[DFT-r2SCAN] Ba3In2O6 (barium indium oxide) (No. 139), uniaxial [100] strain of +1.5%: mean atomic volume = 17 Å³ per atom; vs experiment: unstrained Ba3In2O6 (I4/mmm): volume 17.33 Å³/atom (diffraction)
[MS1] BAl3P2As2 (No. 35): mean atomic volume = 19 Å³ per atom